DFT results

crystal; space group; measured; functional; remark; formation energy per atom [eV/atom]
rock-salt EuS; Fm-3m; formation enthalpy -106.7 kcal/mol (298 K); r²SCANh; -; -2.47
Fe2Ge3; P-4c2; -; r²SCAN+D4; -; 0.07
NbAu2; P6/mmm; -; PBE+D3; -; -0.17
Ag₂Nb(S₂)(P₂S₆); Pnma, no. 62; -; DFT-PBE; -; -0.39
ThOS; P4/nmm; -; r²SCAN0; -; -3.49
Pb₄V₂O₄(Se₂O₅)(SeO₃)₄; Fdd2, no. 43; -; vdW-DF2; -; -1.43
bismuth selenide iodide; Pnma, no. 62; formation enthalpy -27.2 kcal/mol (vapour pressure measurement); DFT-PBE; it relaxed far from the starting structure; -0.42
Re₃B; Cmcm, no. 63; -; DFT-HSE06; -; -0.26
hexagonal CrH; P63/mmc; formation enthalpy -0.031 eV/atom (298 to 423 K); BLYP; -; 0.12
sulvanite Cu3NbS4; P-43m; -; revPBE+D3; -; -0.47
wolframite-type manganese(II) molybdate; P2/c, no. 13; MnMoO4 (C2/m): formation enthalpy -1190 kJ/mol, or -2.06 eV/atom (298 K, thermochemical tables); r²SCAN+D3; D3 may have made this false; -2.19
cubic caesium silver indium chloride; -; -; DFT-r2SCAN; -; -1.68
monoclinic TaNi₃; -; -; AM05; -; -0.39
Hf₃Si₂; P4/mbm, no. 127; -; HSEsol; -; -0.90
rocksalt sodium bromide; -; formation enthalpy -361 kJ/mol (compiled standard enthalpy); DFT-r2SCAN; -; -1.80
D8m pentavanadium trisilicide; -; formation enthalpy -0.612 eV per atom (give or take 0.021); DFT-r2SCAN; -; -0.62
Pd2Ga; Pnma; formation enthalpy -193.2 kJ/mol, or -0.6675 eV/atom (powder, direct synthesis calorimetry); revPBE; -; -0.62
magnesite (MgCO3); R-3c; formation enthalpy -266 kcal/mol (298 K); r²SCAN0; -; -2.25
manganese selenophosphate; R-3, no. 148; -; PBE0; -; -0.58
Sc₅Si₃; P6₃/mcm, no. 193; formation enthalpy -719.1 kJ/mol, or -0.9316 eV/atom (solute-solvent drop calorimetry at 1473 K); MS2; -; -0.76
orthorhombic perovskite strontium metaplumbate; -; formation enthalpy -1.968 eV/atom (powder, 298.15 K, isoperibol solution calorimetry in 6M HCl); optB86b-vdW; -; -1.90
double perovskite Cs₂TlAgBr₆; -; -; optB86b-vdW; -; -1.07
wurtz-kesterite Li₂ZnSnSe₄; -; -; HSE06, corrected for spin-orbit coupling; -; -0.94
B33 ZrPd; -; ZrPd (Cm): formation enthalpy -122.6 kJ/mol, or -0.6353 eV/atom (high-temperature mixing calorimetry at 1400 K); MACE-MPA-0 (a learned potential that was trained on PBE), at its own relaxed structure and not DFT's; -; -0.65